DFT results

Q: What does WC give for ordered Ta0.5Nb0.5P2 (space group No. 8) (+2.4% uniaxial strain along [100])?
A: The E_strain is 9.749 meV atom⁻¹ and the axial stress under uniaxial loading (tensile positive) is 8.082 GPa.

Q: What does rev-vdW-DF2 give for FeCl2 (space group No. 12) (+1.5% biaxial strain in the (001) plane) (remark: not the ground state; doubtful)?
A: The density of states within about 0.4 eV of the Fermi energy is 0.944 states/eV per atom.

Task: estimate the DFT (PBE) result for YScAlN3 (space group No. 156).
Answer: bulk elastic modulus 190 GPa

Task: estimate the GFN1-xTB (tight binding) result for zinc-blende CuCl (space group No. 216).
Answer: average electron effective mass 0.41 m0
Experiment gives CuCl (F-43m) an electron mass of 0.43 m_e.

Task: estimate the revPBE+D3 result for S (space group No. 154) (at 3 GPa).
Answer: average electron effective mass 0.89 m0

Q: What does DFT (PBE) give for hexagonal La2O3 (remark: doubtful: it includes the strain energy of another functional's geometry)?
A: The formation energy per atom is -3.45 eV atom⁻¹.
In the lab, it shows a formation enthalpy of -1793.7 kJ/mol (A-type hexagonal).

Q: What does HSE06@PBE give for GaYO3 (space group R-3c)?
A: The calculated lowest direct bandgap is 5.319 eV.

Task: estimate the PBE+U result for Gd6Pt13Al4 (space group No. 229).
Answer: net spin moment 1.87 Bohr magnetons per atom

Q: What does DFT (PBE) give for α-Si3N4 (space group No. 159) (+2.4% uniaxial strain along [11-20])?
A: The strain averaged over the two transverse directions is -0.575 %.

Q: What does PBE+D3(BJ) give for BiAlO3 (space group No. 99)?
A: The volume per atom is 11.8 A^3/atom.

Q: What does PET-MAD-S 1.6 (machine-learned potential) give for ordered In0.5Al0.5P (space group No. 115) (+1.6% biaxial strain in the (001) plane)?
A: The E_strain is 3.559 meV atom⁻¹ and the average in-plane stress (σxx + σyy)/2 (tensile > 0) is 1.534 GPa.

Q: What does PET-MAD-S 1.6 (machine-learned potential) give for Ga5BP6 (space group No. 8)?
A: The lowest Γ-point phonon frequency excluding acoustic modes (imaginary reported as negative) is 91.32 1/cm.

Q: What does DFT (PBE) give for Al4PN3 (space group No. 215)?
A: The bulk elastic modulus is 149 GPa.

Q: What does rev-vdW-DF2 give for ordered Ga0.5Al0.5BN2 (space group No. 156)?
A: The formation energy per atom is -0.38 eV atom⁻¹.

Q: What does LAK give for wurtzite BP (remark: without LO-TO splitting)?
A: The ω_max(Γ) is 824 1/cm.
Experiment gives BP (zinc blende, F-43m) a highest zone-centre phonon of 794 cm⁻¹ (300 K, Raman scattering).

Task: estimate the DFT (r2SCAN) result for CsSe2O6 (space group No. 227).
Answer: lattice parameter a 9.800 angstrom, crystal density 5.461 g/cc and nearest-neighbor distance averaged over all atoms 1.987 angstrom